GaCl2 (Pnna): calculated and measured properties

Formation energy
- measured: -168.2 kcal/mol for Ga2Cl4, or -1.216 eV/atom (formation enthalpy)
- calculated, HSE06+D3: -1.219 eV/atom
- calculated, HSE06: -1.127 eV/atom
- calculated, r2SCAN+rVV10: -1.228 eV/atom
- calculated, r2SCANh: -1.198 eV/atom
- calculated, PET-OMat-S (machine-learned potential): -1.214 eV/atom
- calculated, r²SCAN: -1.173 eV/atom
- calculated, GGA-PBEsol: -1.045 eV/atom

Volume
- measured: 27.92 Å³/atom (diffraction)
- calculated, PET-MAD-S 1.6 (machine-learned potential): 27.78 Å³/atom
- calculated, r2SCAN+rVV10: 26.26 Å³/atom
- calculated, HSE06+D3: 27.17 Å³/atom
- calculated, r²SCAN: 27.78 Å³/atom
- calculated, HSE06: 30.66 Å³/atom
- calculated, r2SCANh: 27.9 Å³/atom
- calculated, PET-OMat-S (machine-learned potential): 31.66 Å³/atom
- calculated, GGA-PBEsol: 26.5 Å³/atom

Density
- measured: 2.74 g/cm³ (orthorhombic, 298 K)
- measured: 2.7 g/cm³
- calculated, r2SCANh: 2.79 g/cm³
- calculated, GGA-PBEsol: 2.937 g/cm³
- calculated, HSE06+D3: 2.86 g/cm³
- calculated, r2SCAN+rVV10: 2.96 g/cm³
- calculated, HSE06: 2.54 g/cm³
- calculated, r²SCAN: 2.81 g/cm³